Calculated properties

| formula | symmetry | system | functional | calculated smallest valence-to-conduction band gap at the same k-point [eV] | measured |
|---|---|---|---|---|---|
| zinc blende AlP | F-43m, #216 | - | hybrid DFT (HSE06) | 4.172 | smallest direct gap = 3.6 eV (cubic, 4.2 K, at Γ point) |
| InAl3As4 | R3m | - | DFT-PBEsol | 0.919 | - |
| wurtzite ZnO | - | ε_biax = +3.6% in the (0001) plane, all other strains zero | DFT-PBEsol | 0.658 | unstrained ZnO (wurtzite, P63mc): band gap = 3.44 eV (single crystal, 10 K, photoluminescence) |
| w-BN | P63mc, #186 | ε_biax = +1.6% in the (11-20) plane, all other strains zero | GW (G0W0 from PBEsol) | 10.07 | BN (hexagonal (layered), P63/mmc): smallest direct gap = 6.42 eV (film, 300 K, photocurrent excitation spectroscopy) |